Benchmark for beta-Sc(IO3)3 (P63)

Band gap
- calculated, BEEF-vdW: 3.77 eV
- measured: 4.52 eV (UV-vis-NIR optical absorption edge)